Calculations on B1 hafnium nitride with r2SCAN+rVV10 yield an a of 4.515 angstrom. When it is measured, a = 4.525 Å.
With HSE06, we obtain for silver antimonate (AgSbO3) (space group Fd-3m, no. 227) an a of 10.290 angstrom. In the lab, it shows a = 10.32 Å (pyrochlore type, X-ray powder diffraction).
With HSE06, we obtain for Gd4GaSbS9 (space group Aea2, no. 41) an a of 13.582 angstrom, a b-axis lattice constant of 13.974 angstrom and a length of lattice vector c of 14.266 angstrom. As measured, it has a = 13.573, b = 13.896, c = 14.098 Å (293 K, diffraction, on the paper's own axes).
With PBE, we obtain for Sr2SnS3F2 (space group Pnma, no. 62) an a of 6.012 angstrom, a b-axis lattice constant of 19.099 angstrom and a length of lattice vector c of 6.031 angstrom. Measurements on Sr2SnS3F2 (Pnma) find a = 5.936, b = 18.842, c = 5.949 Å (diffraction, on the paper's own axes).
Calculations on TlHgCl3 (space group Pnma, no. 62) with LDA yield an a of 8.645 angstrom, a b-axis lattice constant of 4.104 angstrom and a length of lattice vector c of 13.893 angstrom. As measured, it has a = 9.16, b = 4.355, c = 14.04 Å (powder X-ray diffraction, on the paper's own axes).
With PBE, we obtain for rubidium hexafluorozirconate (Rb2ZrF6) (space group P-3m1, no. 164) an a of 6.260 angstrom and a length of lattice vector c of 4.953 angstrom. Experiment gives it a = 6.16, c = 4.82 Å (diffraction).
With PBE, we obtain for rhodochrosite (manganese carbonate) an a of 4.811 angstrom and a length of lattice vector c of 15.856 angstrom. Experimentally, MnCO3 (R-3c) has a = 4.77, c = 15.67 Å (rhodochrosite, X-ray diffraction).
With HSE06, we obtain for half-Heusler yttrium platinum antimonide an a of 6.563 angstrom. Experiment gives YPtSb (F-43m) a = 6.532 Å (powder).